1. TaVO4 [Cmmm]: DFT (PBEsol) (remark: not the ground state) magnetic moment 0.0 μB/atom
2. BiRuLa<sub>2</sub>O<sub>6</sub> [R3], P = 5 GPa: vdW-DF-C09 magnetic moment 0.1 μB/atom
3. CsLi<sub>2</sub>FeO<sub>3</sub> [Pmmn]: PBE+U magnetic moment 0.0 μB/atom
4. Co<sub>5</sub>Pt<sub>3</sub>Ni<sub>2</sub> [P4/mmm]: DFT (PBEsol) magnetic moment 1.1 μB/atom
5. NaLuMn6O8 [R3]: PBE+U magnetic moment 0.0 μB/atom
6. perovskite RbMnF3 [Pm-3m], -2% biaxial strain in the (001) plane: DFT (PBEsol) magnetic moment 0.0 μB/atom
7. FeMn<sub>3</sub>Zn<sub>4</sub> [P4/mmm], (001) biaxial strain, ε = +1%: PBE+rVV10L magnetic moment 1.3 μB/atom
8. cubic perovskite BaRuO<sub>3</sub> [Pm-3m], fixed BaFeO<sub>3</sub> cell: r2SCAN meta-GGA (remark: doubtful) magnetic moment 0.4 μB/atom [measured: unstrained BaRuO3 (3C cubic perovskite, Pm-3m): saturation moment per atom = 0.16 μB]